Simulation summary

Q: What does r2SCAN+rVV10 give for B5C2 (space group #5)?
A: The calculated minimum direct band gap is 3.28 eV.

Task: estimate the r2SCAN+rVV10 result for HgSbF6 (space group #2).
Answer: maximum atomic magnetic moment μ_max 0.30 μB, magnetic polarization J 0.00 T and energy of the lowest non-ferromagnetic order relative to the ferromagnetic state -46 meV per magnetic atom

Q: What does DFT-r2SCAN give for the (100) face of ordered Mg0.5Cd0.5Ag3 (space group #225)?
A: The E_surf is 1.0 J/m^2.

Q: What does DFT-PBEsol give for the (103) face of InMoTi2Sc2 (space group #123)?
A: The workfunction is 4.1 eV.

Q: What does DFT-HSE06 give for BiAsO3 (space group #11)?
A: The calculated minimum direct band gap is 3.11 eV, the ρ_calc is 7.23 g cm⁻³ and the signed distance to the hull of all other phases (positive above) is 55 meV atom⁻¹.

Q: What does HSE06, with r2SCAN's spin-orbit correction give for Si11As4 (space group F-43m) (wavelength: 850, thickness: 600, diameter: 5, bias: 1.2, gap: HSE06, bands: hse06, electron mobility: 1000, hole mobility: 120) (remark: with an input set by hand)?
A: The calculated bandgap of the photodiode absorber is 1.04 eV.

Q: What does r2SCAN+rVV10 give for Ge4Te5 (space group #164)?
A: The average volume per atom is 27 Å^3/atom.

Q: What does DFT-r2SCAN give for Pb6SiO8 (space group #186)?
A: The net magnetic moment μ is 0.0 Bohr magnetons per atom.

Q: What does AMSET without the carriers' screening of phonons (r2SCAN's bands fitted to HSE06's, with spin-orbit coupling) give for AgAlSi2As4 (space group I-4) (temperature: 600, bands: hse06, carriers: electrons, doping: 19)?
A: The Fröhlich scattering rate for electrons in the pristine material at 600 K is 13.2 per ps and the Seebeck coefficient calculated with AMSET at 600 K and an electron concentration of 10¹⁹ cm⁻³ is -279 μV/K.

Q: What does Boltzmann equation in the hybrid HSE06 give for CrCo3O6 (space group #146) (temperature: 300)?
A: The phonon ⟨Γ/ω⟩ at 300 K (HSE06, BTE) is 0.34 % and the off-diagonal fraction κOD/κL at 300 K from phonon Boltzmann transport at the HSE06 level is 0.20 %.

Q: What does DFT-r2SCAN give for Ti3NbC2N2 (space group P4/mmm)?
A: The net magnetic moment μ is 0.0 Bohr magnetons per atom.

Q: What does DFT-r2SCAN give for Heusler GaZrNi2 (space group #225)?
A: The average volume per atom is 14 Å^3/atom.
Experiment gives it a volume of 14.21 Å³/atom (diffraction).

Task: estimate the r2SCAN+rVV10 result for the (11-22) face of digallium monosulfide (Ga2S) (space group #194).
Answer: E_surf 0.2 J/m^2

Q: What does DFT-r2SCAN give for Zn3Se2S (space group #9)?
A: The ρ_calc is 4.94 g cm⁻³, the signed distance to the hull of all other phases (positive above) is 5 meV atom⁻¹ and the E_coh is 2.96 eV/atom.

Q: What does DFT-r2SCAN give for ReY2O5 (space group #87)?
A: The formation energy per atom is -3.1 eV/atom.

Task: estimate the DFT-r2SCAN result for AlZnSbTe (space group #24).
Answer: formation energy per atom -0.4 eV/atom